First-principles data

1. hcp Ag [P63/mmc], -1% uniaxial strain along [0001]: PBE lattice constant a 2.946 Å, lattice constant c 4.735 Å, density 10.07 g/cm³, mean distance to the nearest neighbour 2.915 Å, shortest distance from Ag to its first shell of neighbours 2.915 Å, longest distance from Ag to its first shell of neighbours 2.946 Å [measured: unstrained Ag (Fm-3m): density 10.5 g/cm³ (bulk); unstrained Ag (P63/mmc): a = 2.93, c = 4.79 Å (diffraction)]
2. Mo1 O6 W1 [Pmm2], ε_biax = +2% in the (010) plane, all other strains zero: PBEsol mean in-plane stress, positive in tension 6.999 GPa
3. antifluorite K2ReCl6 [Fm-3m]: PBE (remark: not the ground state) net moment 0.33 μB per atom
4. Al1 Mn1 [Pm3̄m], +3% shear, axes [110] and [001]: PBE density of states within about 0.2 eV of the Fermi level 0.981 states/eV per atom, mean Fermi velocity 2.682 10⁵ m/s, spin polarisation near the Fermi level -82.81 %, largest spin moment on one atom 1.844 μB, energy relative to the unstrained cell 3.150 meV/atom, shear stress 2.714 GPa [measured: unstrained Al1 Mn1 (τ, P4/mmm): ordered moment 1.94 μB (for Mn)]
5. Ge3 Hf1 O9 Sn2 [P4mm]: rVV10 volume 13.9 Å³ per atom
6. EuSn2Ge3 [Pbcm]: PBE+U net moment 1.18 μB per atom
7. C4 Ge3 Si7 [Imm2]: MACE-MPA-0 (machine-learned potential) energy of formation 0.19 eV per atom
8. Hf1 Nb1 O4 [P2₁2₁2]: PET-OMat-S (machine-learned potential) (remark: without LO-TO splitting) top optical phonon 698 cm⁻¹